Simulation summary

Within WC, Pd1 Pt1 Zn2 (space group Pmmm) ((001) biaxial strain, ε_∥ = +2%, ε_⊥ = 0) is found to have a calculated band gap of 0.00 eV. Within PBE, Hg2 Si2 Sr1 (space group Imm2) is found to have a calculated band gap of 0.00 eV. Hf1 O6 Sn1 Zn2 (space group P2_1/c) (+3% (010) biaxial strain) was studied in HSE06@PBE, where its calculated band gap equals 3.74 eV. Within HSEsol, 3R-CuInO2 (+1.5% (11-20) biaxial strain) is found to have a calculated band gap of 1.50 eV. C1 Si1 (space group P-6m2) (+2% [1-100] uniaxial strain) was studied in GW (G0W0@PBEsol), where its calculated band gap equals 2.38 eV. Experiment gives unstrained C1 Si1 (6H) a band gap of 3.0 eV (indirect, approximate). Within HSE06, Ba2 O6 Sn1 Ti1 (space group P4mm) (initial structure: P4mm) is found to have a calculated band gap of 4.06 eV. Sc1 Y1 (space group P-6m2) (+1.2% (0001) biaxial strain) was studied in PBEsol+SOC, where its calculated band gap equals 0.00 eV. Within HSE06@PBE, SiO2 (space group P6222) (+1.6% biaxial strain in the (10-10) plane) is found to have a calculated band gap of 7.26 eV. Measurements on unstrained SiO2 (amorphous, fused silica) find a band gap of 8.9 eV. Within r2SCAN, MnFe2Pd4Ni5 (space group Pmm2) (+2% biaxial strain in the (001) plane) is found to have a calculated band gap of 0.00 eV. Within HSE06@PBE, Mg1 O3 Zn2 (space group Cm) (-2% [010] uniaxial strain) is found to have a calculated band gap of 3.11 eV. Experiment gives Mg1 O3 Zn2 (alloy, P63mc) a band gap of 3.99 eV (film, optical transmission). Within LAK, Ge5 N8 Si1 (space group Pm) is found to have a calculated band gap of 3.48 eV. Mo2 Nb1 O8 V1 (space group Pmmm) was studied in LDA (remark: doubtful), where its calculated band gap equals 0.00 eV. Nb1 S2 Se2 Sn1 (space group Cm) (under +1.8% shear between [010] and [100]) was studied in LDA, where its calculated band gap equals 0.00 eV. In1 Ir1 (space group Pm-3m) ((001) biaxial strain, ε_∥ = +3%, ε_⊥ = 0) was studied in PBE, where its calculated band gap equals 0.00 eV. KLaIrO4 (space group I4mm) was studied in RPBE, where its calculated band gap equals 0.00 eV. Within HSE06, Al1 Fe2 Ta1 (space group Fm-3m) (cell parameters taken from CrFe2Al) is found to have a calculated band gap of 1.40 eV. AuBr (space group I41/amd) (at 6 GPa) was studied in AM05, where its calculated band gap equals 0.75 eV. Within rev-vdW-DF2, Al6 Nb1 Ti1 (space group C2/m) is found to have a calculated band gap of 0.00 eV. Ti2TaNbRu4 (space group Pmmm) was studied in WC, where its calculated band gap equals 0.00 eV. As1 Ni2 Sb1 Zn2 (space group P4mm) (-1% [001] uniaxial strain) was studied in optB88-vdW, where its calculated band gap equals 0.00 eV. Within RPBE, Ga1 Pt2 Sb1 (space group Pmn2_1) is found to have a calculated band gap of 0.00 eV. Within PBEsol, cubic PbTiO3 (space group Pm-3m) (started as Pm-3m) is found to have a calculated band gap of 1.56 eV. Within PBEsol, Ba2 O9 Sr1 Ti3 (space group Cmmm) is found to have a calculated band gap of 1.80 eV. cubic LaCoO3 (space group Pm-3m) was studied in rSCAN, where its calculated band gap equals 0.00 eV. In the lab, LaCoO3 (perovskite, R-3c) shows a band gap of 0.8 eV (approximate value). InAlAsP (space group Pmm2) (-2% uniaxial strain along [100]) was studied in PBE0@PBE, where its calculated band gap equals 2.16 eV. Within HSE06@PBE, K2 Nb1 O6 Ta1 (space group Fm-3m) is found to have a calculated band gap of 3.65 eV. In experiments on KTa0.5Nb0.5O3 (alloy), the band gap is 3.6 eV. Al1 La6 Mg1 (space group P4/mmm) (+3% [001] uniaxial strain) was studied in PW91, where its calculated band gap equals 0.00 eV. Within r2SCAN, TaMo3S5Se3 (space group Pm) (+0.75% uniaxial strain along [001]) is found to have a calculated band gap of 0.00 eV. Within rev-vdW-DF2, Cl4 N1 Re1 (space group I4) (ε = +2.4% along [001], all other strain components zero) is found to have a calculated band gap of 0.87 eV. wurtzite BeTe was studied in HSE06+D3(BJ), where its calculated band gap equals 2.87 eV. As measured, BeTe (F-43m) has a band gap of 2.8 eV (indirect). Within HSE06@PBE, S1 Te1 W1 (space group R3m) (-0.5% (0001) biaxial strain) is found to have a calculated band gap of 0.89 eV. Within HSE06@PBE, F8 In1 K4 Li1 (space group C2/m) is found to have a calculated band gap of 6.25 eV.